Task: estimate the r2SCAN+rVV10 result for Cl6MgZr [P-31c].
Answer: bulk modulus B 17 GPa

Q: What does r2SCAN give for Li4Cu3Mn3Sn2O16 [C2/m] (remark: the magnetic order is undecided)?
A: The net magnetization is 0.3 μB/atom.

Task: estimate the r2SCAN result for B18FeW5 [P3m1].
Answer: calculated bandgap energy 0.0 eV

Q: What does HSE06+TS (on r2SCAN+rVV10's structures) give for BiBr2F [Immm] (scheme: MBD-FI, parts: layers)?
A: The HSE06+TS exfoliation energy is 7.7 meV/Å².

Task: estimate the vdW-DF3-opt2 result for TiNbTe4 [P2/m].
Answer: net magnetization 0.0 μB/atom

Task: estimate the r2SCAN result for CdO60Ti24Zn11 [Imm2].
Answer: net magnetization 0.0 μB/atom

Q: What does r2SCAN give for Hf7Pd16RhSn8 [Fm-3m]?
A: The net magnetization is 0.0 μB/atom.

Task: estimate the PBEsol result for Sc5SiTe5 [C2/m].
Answer: cell volume per atom 25 Å³ per atom

Task: estimate the band alignment (HSE06, as a correction to r2SCAN+U+rVV10) result for the (100) surface plane of tetragonal MoNiO6Sr2 (remark: about 0.7 eV less on a face of like energy).
Answer: VBO for holes coming from GaAs (HSE06, most stable face) 1.64 eV

Q: What does r2SCAN give for AsBeNa [P4/nmm]?
A: The cell volume per atom is 17 Å³ per atom.
Measurements on AsBeNa (P63/mmc) find a volume of 18.85 Å³/atom (diffraction).

Q: What does r2SCAN+rVV10 give for the neutral Se vacancy (Vac_Se) in Se4V2Zr [Cm]?
A: The change in net spin moment caused by a single vacancy is 0.00 μ_B.

Q: What does r2SCAN give for FeGa3 [P42/mnm]?
A: The theoretical density is 7.08 g/cm3, the formation energy ΔEcp relative to the most competing phases is -18 meV/atom and the cohesive energy per atom is 3.40 eV/atom.

Task: estimate the the study of doping limits (r2SCAN, against HSE06's band edges) result for N3Sc2Y [P-3m1].
Answer: n-type pinning energy below the CBM -2.11 eV, Fermi-level limit for hole doping, measured upward from the top of the valence band 0.01 eV and lesser of the p-type doping limit above EV and the n-type doping limit below EC -2.11 eV

Q: What does r2SCAN give for GaHo3O6 [Cmc21]?
A: The cell volume per atom is 13 Å³ per atom.
Experiment gives GaHo3O6 (Cmc21) a volume of 13.25 Å³/atom (diffraction).

Task: estimate the r2SCAN+rVV10 result for Be2CaN2 [I4/mcm].
Answer: theoretical density 2.76 g/cm3, formation energy ΔEcp relative to the most competing phases -93 meV/atom and cohesive energy per atom 5.23 eV/atom

Q: What does r2SCAN+rVV10 give for PdRh2Te6 [C2/m]?
A: The calculated bandgap energy is 0.0 eV.

Task: estimate the r2SCAN result for B2 CdSc.
Answer: bulk modulus B 74 GPa

Task: estimate the r2SCAN result for GeHf3 [Pm-3m].
Answer: bulk modulus B 122 GPa

Task: estimate the r2SCAN result for Mg7Pt2Au2 [I4/mmm].
Answer: shear modulus G 33 GPa and Young's modulus E 87 GPa

Q: What does r2SCAN give for the neutral O vacancy (Vac_O) in paramontroseite O2V?
A: The change in net spin moment caused by a single vacancy is 2 μ_B.

Task: estimate the r2SCAN+rVV10 result for LiYGe [P-62m].
Answer: formation enthalpy -0.8 eV/atom

Q: What does r2SCAN give for the (103) surface plane of AgInMg2 [P4/mmm] (remark: perhaps lowered by a distortion)?
A: The surface formation energy is 0.7 J/m^2.

Q: What does HSE06 with spin-orbit coupling where it matters, at 300 K give for Sr2Si5N8 [Pmn21]?
A: The m*_DOS,e (HSE06) is 0.84 mₑ.

Task: estimate the r2SCAN result for the (331) surface plane of Ca2Ga3 [Fdd2] (remark: on the second side of (331), nearest to Ca).
Answer: energy barrier for H2 dissociation from the molecularly adsorbed state (r²SCAN) 0.10 eV and r2SCAN transition-state energy for H2 dissociation -0.01 eV

Task: estimate the r2SCAN result for Ga3Hf2Ni [Cm].
Answer: theoretical density 10.73 g/cm3, formation energy ΔEcp relative to the most competing phases 27 meV/atom, cohesive energy per atom 4.88 eV/atom and DOS at the Fermi level 0.40 per eV per atom

Q: What does r2SCAN give for the (101) surface plane of Hf5N6Zr [C2/m]?
A: The work function Φ is 2.1 eV.

Task: estimate the r2SCAN result for Se2Y3 [Pnma].
Answer: cell volume per atom 25 Å³ per atom

Task: estimate the r2SCAN result for CaMgO2 [Pmmn].
Answer: theoretical density 3.46 g/cm3, formation energy ΔEcp relative to the most competing phases 95 meV/atom and cohesive energy per atom 5.37 eV/atom

Q: What does HSE06 give for cubic HfO3Pb?
A: The formation enthalpy is -2.5 eV/atom.

Task: estimate the r2SCANh result for Mg2GeSiN4 [Pmn21].
Answer: formation enthalpy -1.0 eV/atom

Q: What does r2SCAN+U give for Ca2O8W3 [Cm]?
A: The cell volume per atom is 13 Å³ per atom.

Q: What does QSGW give for dolomite-type B2CaO6Sn?
A: The minimum vertical gap Eg,dir in qsGW is 8.91 eV.